{"formula": "half-Heusler LiZnP", "case": "-0.75% strain applied along the [111] axis", "lab value": "unstrained LiZnP (F-43m): volume = 16.08 Å³/atom (diffraction)", "xc": "r²SCAN+rVV10", "volume [Å³ per atom]": 15}